Benchmark for C5H4O4N2 (P21)

Volume. Calculations give 9.84 Å³/atom with r2SCAN+rVV10. Experiment gives 10.71 Å³/atom (293 K, diffraction).